Calculated properties

With HSE06, we obtain for the (010) surface of EuIrSn2 (Cmcm) (16.5 Å film) a density of states within about 0.2 eV of the Fermi energy of 0.352 states/eV per atom, a spin polarisation near the Fermi level of 5.86 % and a highest spin moment of any atom of 6.985 Bohr magnetons.
Calculations on the Se_As defect in tetragonal HgMgSi2As4 (I-4, #82) (substituted fraction x = 1/20) with HSE06 (remark: doubtful: it includes the strain energy of another functional's geometry) yield a ΔE_sub of 0.68 eV.
Calculations on tetragonal calcium indium sulfide (I422, #97) with PBEsol yield an electron effective mass of 0.27 m_e.
With LDA, we obtain for the (11-20) surface of Ag3Cu (P-6m2) (4.2 Å film) (remark: doubtful: it includes the strain energy of another functional's geometry) an E_surf of 1.39 J m⁻².
With r2SCAN, we obtain for tetragonal Rh2FeGe (I4/mmm, #139) a density of states within about 0.2 eV of the Fermi energy of 0.294 states/eV per atom, a ⟨vF⟩ of 5.967 10⁵ m/s, a spin polarisation near the Fermi level of -14.52 %, a polycrystalline shear modulus in the Voigt-Reuss-Hill approximation of 80.10 GPa, a Hill-averaged Young's modulus of 214.4 GPa and an elastic modulus C11 of 287.5 GPa.
Calculations on Si substituting for C in YAlCO (P63mc) (1 in 8) with evGW0@r2SCAN yield a calculated width of the largest electronic gap close to EF of 1.667 eV and a calculated E_gap (HOMO-LUMO) of 1.667 eV.
Calculations on the (0 1 0) facet of monoclinic HgCd4SeTe4 (Cm, #8) (d_slab = 6.8 Å) with PBEsol yield an ionisation energy of 5.23 eV.
With r2SCAN, we obtain for the (1 0 0) facet of tetragonal Ag4NaCl5 (I4/mmm, #139) (d_slab = 7.7 Å) a calculated Eg^dir of 1.904 eV.
Calculations on the (0001) surface of D024 ZrPd3 (P63/mmc) (20.7 Å film) with PET-OMAD-S (machine-learned potential) yield an E_surf of 1.71 J m⁻².
Calculations on Mg2IrZn2 (C2/c) with PBEsol yield a density of states within about 0.2 eV of the Fermi energy of 0.375 states/eV per atom, a polycrystalline shear modulus in the Voigt-Reuss-Hill approximation of 40.99 GPa, a Hill-averaged Young's modulus of 107.4 GPa, a Hill-averaged Poisson ratio of 0.310, a longitudinal sound velocity vl (polycrystalline) of 4.309 km/s and an aggregate shear-wave velocity VS of 2.260 km/s.
Calculations on tetragonal Ba8Sb3AsH4 (I4mm, #107) with mBJ yield an orientationally averaged effective hole mass (harmonic average) of 0.464 m_e.
Calculations on SrAgAl6 (P4/mmm) with HSE06 yield a ΔHf of -0.17 eV/atom.
Calculations on Cu substituting for Ni in CaNi2O5 (Pmmn) (1 in 8) with vdW-DF-C09 (remark: doubtful: it includes the strain energy of another functional's geometry) yield a ΔE_sub of 0.88 eV.
With r2SCAN, we obtain for the neutral Va_V defect in triclinic manganese pyrovanadate (P-1, #2) (66-atom host supercell) a calculated width of the largest electronic gap close to EF of 0.277 eV and a calculated E_gap (HOMO-LUMO) of 0.277 eV. When undoped Mn2V2O7 (beta, monoclinic thortveitite-like, C2/m) is measured, the band gap is 1.75 eV (powder, UV-vis diffuse reflectance).
With LDA, we obtain for the (1 1 0) facet of tetragonal CuPt2Co (P4/mmm, #123) (d_slab = 3.8 Å) a density of states within about 0.2 eV of the Fermi energy of 1.258 states/eV per atom, a spin polarisation near the Fermi level of -55.84 % and a highest spin moment of any atom of 2.053 Bohr magnetons.
Calculations on the (0 1 0) facet of monoclinic Ga2PAs (P21/m, #11) (d_slab = 5.9 Å) with HSE12 yield a calculated bandgap of 0.80 eV. In the lab, bulk Ga2PAs (alloy, F-43m) shows a band gap of 2.0 eV (300 K).